First-principles data

compound, space group, system, theory, remark, result, experiment
tetragonal ScTaO₄, I4₁md, with the lattice vectors of GaTaO₄, r2SCAN, -, "computed direct gap E_g,dir 4.181 eV", -
monoclinic Cd₄Hg₂S₃Se₃, Cm, -, Stillinger-Weber (force field), -, volume per atom 26.3 Å³/atom, -
tetragonal InCuAsO₄, I4̄, -, PBEsol, -, lowest zone-center optical phonon frequency (negative if imaginary) 52.06 cm-1, -
MnP-type NiSi, Pnma, -2% uniaxial strain along [100], PBEsol, -, "DOS within ~0.2 eV of E_F 0.237 states/eV per atom; E(ε) − E(0) 2.324 meV per atom; σ (uniaxial, tension positive) -3.244 GPa", -
tetragonal Cs₂GeCl₅Br, I4mm, uniaxial strain ∥ [110]: -0.8%, HISS, -, "computed direct gap E_g,dir 3.858 eV; E(ε) − E(0) 0.072 meV per atom; σ (uniaxial, tension positive) -0.089 GPa", -
cubic EuMgZnAl, F4̄3m, pressurized to 1.5 GPa, PBEsol, -, lowest zone-center optical phonon frequency (negative if imaginary) 127.1 cm-1, -
rhombohedral H₆S₂IBr, R3m, -, rev-vdW-DF2, -, Voigt–Reuss–Hill shear modulus 7.57 GPa; Young's modulus E in the Hill approximation 19.20 GPa; C11 35.13 GPa; C12 11.99 GPa; C13 11.02 GPa; C33 10.99 GPa, -
AgGaSe2, Amm2, -, PBEsol, -, mass density 6.442 g/cc; average nearest-neighbor distance 2.565 Å; unit cell dimension a 3.662 Å; unit cell dimension b 3.640 Å; lattice parameter c 12.98 Å; ⟨d⟩ from the Ag site to its 4 NNs 2.591 Å, "AgGaSe2 (chalcopyrite, I-42d): density 5.84 g/cm³ (X-ray)"
trigonal Ba₃Ti₂SnO₉, P3̄m1, -, HISS+SOC, -, "computed direct gap E_g,dir 4.846 eV", -
hexagonal CsScO₂, P6₃/mmc, -, r2SCAN+SOC, -, computed bandgap 2.89 eV, -
tetragonal Sn₃Ge₂C, I4̄m2, uniaxial strain ∥ [001]: +1%, PET-OMAD-S (machine-learned potential), -, volume per atom 23.8 Å³/atom, -
tetragonal MgTi₂Mo, P4/mmm, -, r2SCAN, -, ΔH_f -0.03 eV per atom, -
monoclinic N₂SeS₂O₂, C2/c, pressurized to 1 GPa, PET-OMat-S+D3(BJ) (machine-learned potential), -, lowest zone-center optical phonon frequency (negative if imaginary) 62.93 cm-1, -
Te2P2S, R-3m, -, LDA, without LO-TO splitting, ω_max(Γ) 344 cm-1, -
tetragonal Ag₂YGaSe₄, I4̄, -, r2SCAN, -, "computed direct gap E_g,dir 1.744 eV", -
wurtzite-kesterite Cu₂ZnSiS₄, -, uniaxial strain ∥ [100]: +2%, PBEsol, -, volume per atom 17.7 Å³/atom, "unstrained Cu2ZnSiS4 (Pmn21): volume 18.26 Å³/atom (296 K, diffraction)"